Simulation summary

tetragonal magnesium telluride (MgTe) (P4_2/mnm), at 2 gigapascals; HSE06; atomic volume 33.3 Å3/atom; vs experimental value: MgTe (P63mc) at ambient pressure: volume = 33.00 Å³/atom (diffraction)
rhombohedral Na2YAgBr6 (R3); r2SCAN; atomic volume 31.4 Å3/atom
monoclinic Gd3RbK2S6 (C2/m); HSE06; atomic volume 27.2 Å3/atom
rhombohedral MgCdZnO3 (R3m); HSE06; atomic volume 13.3 Å3/atom
orthorhombic HgBe3S2Se2 (Pmm2); LDA; atomic volume 17.5 Å3/atom
CdZn4Se4Te (Imm2), at 2 GPa; r2SCAN; atomic volume 24.2 Å3/atom
Ga2Ge2TeS (P2/m); LDA; atomic volume 24.2 Å3/atom
monoclinic NbPt2S3Se3 (Cm); HSE06+D3(BJ); atomic volume 19.3 Å3/atom
Sc2In2Y3N7 (R3m); r2SCAN+D3(BJ)-ATM; atomic volume 13.0 Å3/atom
monoclinic CsCdClBr2 (P2_1/m); WC; atomic volume 33.8 Å3/atom
monoclinic SnMoSe4 (Cm); LDA; atomic volume 21.6 Å3/atom
tetragonal MnCr2CuN (P4/mmm); HSE06; atomic volume 13.3 Å3/atom
ReMo2S5Te (Cm); rVV10; atomic volume 19.7 Å3/atom
orthorhombic Mo2PtRh (Pmm2); PBEsol; atomic volume 14.5 Å3/atom
monoclinic Ag2PbZrS2Se2 (C2); r2SCAN; atomic volume 26.2 Å3/atom
tetragonal LaNiGe2Sn (I4mm); PET-OMat-S (machine-learned potential); atomic volume 20.9 Å3/atom
Ni5Al (Cmmm), -3% uniaxial strain along [001]; PBEsol; atomic volume 10.6 Å3/atom
trigonal ZrSn2Te6 (P-31m); rVV10; atomic volume 33.1 Å3/atom
monoclinic Cd2HfO4 (C2/m); r2SCAN+rVV10; atomic volume 13.2 Å3/atom
orthorhombic CaZn2GaAl (F222); r2SCAN+D3(BJ); atomic volume 18.4 Å3/atom
monoclinic CoNi3Pd2 (P2/m); PBEsol; atomic volume 11.9 Å3/atom
tetragonal ordered NaCaAs0.5P0.5 (P-4m2); r2SCAN; atomic volume 26.6 Å3/atom
rhombohedral dimolybdenum nitride (Mo2N) (R-3m); HSE06; atomic volume 11.7 Å3/atom; vs experimental value: Mo2N (I41/amd): volume = 11.76 Å³/atom (diffraction)
orthorhombic ordered Mg0.2Zn0.8S0.6Te0.4 (Imm2), under uniaxial strain of -2% in the [100] direction; PET-OMat-S (machine-learned potential); atomic volume 24.2 Å3/atom
rhombohedral aluminum carbide, under uniaxial strain of -2.4% in the [11-20] direction; PET-OMAD-S (machine-learned potential); atomic volume 11.3 Å3/atom; vs experimental value: unstrained Al4C3 (R-3m): volume = 11.42 Å³/atom (diffraction)
V6AlSb (Pm-3); PBEsol; atomic volume 14.0 Å3/atom
cubic HfPdGe (F-43m); AM05; atomic volume 18.5 Å3/atom
tetragonal TiPtNiZn (I-4m2), under uniaxial strain of -2.25% in the [100] direction; vdW-DF-cx; atomic volume 13.4 Å3/atom
orthorhombic ordered Cd0.5Hg0.25Zn0.25Se0.75S0.25 (Pmm2), (001) plane strained biaxially by -1.2%; HSE06; atomic volume 26.4 Å3/atom
monoclinic ordered Cs0.5Rb0.5InO (Cm); HSE06; atomic volume 27.0 Å3/atom
tetragonal Lu2PdAg (P4/mmm), under uniaxial strain of +1.5% in the [110] direction; MACE-MPA-0 (machine-learned potential); atomic volume 21.7 Å3/atom
W5Nb4 (C2/m); PBEsol; atomic volume 16.4 Å3/atom